Computed values

According to PBEsol, with HSE06's band energies, ZnHfN2 (space group P3m1) (carriers: electrons) (remark: not converged) has an electron mobility along c, where the crystal is tetragonal, trigonal or hexagonal of 13 cm²/(V s).

At the DFT-r2SCAN level, the (10-1) surface of Rh16Pt7Cu (space group Cm) shows a surface energy of 2.5 J/m2.

According to r2SCAN+rVV10, Ag₂HgSnTeSe₃ (space group Cm) has a bulk modulus of 39 GPa.

At the r2SCANh level, Sr₂AgO₃ (space group Immm) shows a largest atomic moment of 0.25 μB and a magnetisation of 0.00 T.

At the r2SCAN, against HSE06's band edges level, an interstitial S atom (Sᵢ) in triclinic WO₃ (space group P1̄) shows a defect's deepest level, from the nearer band edge of 0.32 eV.

At the HSE06 without dispersion (on r2SCAN+rVV10's structures) level, HfGe2F8 (space group C2/m) (scheme: MBD-FI, parts: layers) shows an exfoliation energy in HSE06 without a dispersion term of -1.0 meV/Å².

According to DFT-r2SCAN, CaCo₂Ge₂ (space group I4/mmm) has a theoretical band gap of 0.0 eV.

At the r2SCAN+rVV10 level, interstitial F in Mg2TeSe (space group R3m) shows a volume that one added F atom takes up of -4.4 Å³ and a change of the cell's net moment with one F atom added of 0.00 μB.

According to DFT (LDA), the Hf₆C(112̄1) surface (space group P3̄1m) has a work function of 4.1 eV.

At the DFT-HSE06 level, SrPbGeO₅ (space group C2/c) shows a theoretical least direct gap of 3.10 eV.

At the DFT-r2SCAN level, YTaC₂ (space group Pnma) shows a shear modulus of 106 GPa and a Young's modulus of 268 GPa.

At the DFT-r2SCAN level, barylite-1O (BaBe₂Si₂O₇) shows an electronic permittivity of 2.90, a lowest optical vibration at Γ of 73 cm⁻¹ and a highest vibration at Γ, with the longitudinal shift of 1096 cm⁻¹.

At the DFT-r2SCAN level, the Ta₃AlC₂ MAX phase(101̄0) surface shows a work function of 3.9 eV.

According to DFT-r2SCAN, V₄SiSb₂ (space group I4/mcm) has a largest atomic moment of 1.50 μB, a magnetisation of 0.00 T, a size of the spin polarisation at Fermi level of 0.00 % and a lead of parallel spins over the best other order of -91 meV per magnetic atom.

At the DFT-HSE06 level, Ag₂MgGeTe₄ (space group I4̄) shows a theoretical least direct gap of 1.08 eV and a theoretical band gap with spin-orbit coupling of 0.87 eV.

According to DFT-r2SCAN, Y₄C (space group P3̄m1) has a volume of 28 Å³/atom.

According to G0W0@r2SCAN, with the vacuum from r2SCAN, the clinopyroxene ZnSiO₃(0 1 0) surface has an electron affinity by G0W0 at the most stable face of 2.66 eV and an ionisation energy by G0W0 at the most stable face of 9.28 eV.

According to DFT-r2SCAN, the Ba₂CaPd₃O₆(0 1 0) surface (space group Fmmm) has a surface energy of 0.9 J/m2.

According to DFT-r2SCAN, a neutral Cd vacancy in Ba3PdCd3 (space group C2/m) has a change of the net moment by a vacancy of 0.00 μB.

According to r2SCANh, Er2Ti2O7 (space group Fd-3m) (remark: 4f moments left out) has a net moment of 0.0 μB/atom.

According to DFT-r2SCAN, the orthorhombic MnNiGe(1 0 1) surface (space group Pnma) has a surface energy of 1.4 J/m2.

At the DD-r2SCANH with spin-orbit coupling level, BiSb₃S₆ (space group P2₁/m) shows a theoretical band gap of 1.3 eV.

According to DFT-r2SCAN, FeCo2Ge3 (space group Pmma) has a volume of 14 Å³/atom.

At the DFT-r2SCAN level, PrCoGe (space group P4/nmm) (without spin polarization) shows a volume of 20 Å³/atom. In the lab, PrCoGe (P4/nmm) shows a volume of 19.67 Å³/atom (diffraction).